First-principles data

Task: estimate the HSE06 result for O6 Pb1 Si1 Ti2 (space group P4/mmm).
Answer: theoretical smallest direct gap 2.924 eV

Task: estimate the HSE06 result for 2H-SnS2 (+2% axial strain along [1-100] at fixed cross-section).
Answer: theoretical smallest direct gap 2.242 eV
Experiment gives unstrained SnS2 (P-3m1) a smallest direct gap of 2.88 eV (optical measurement).

Task: estimate the PBE+D3(BJ) result for beta-BiI (initially C2/m, polymorph 1).
Answer: theoretical smallest direct gap 0.603 eV
In the lab, it shows a band gap of 0.14 eV (ARPES on cleaved).

Q: What does PBE give for O3 Si1 Zn1 (space group C2/m)?
A: The theoretical smallest direct gap is 2.648 eV.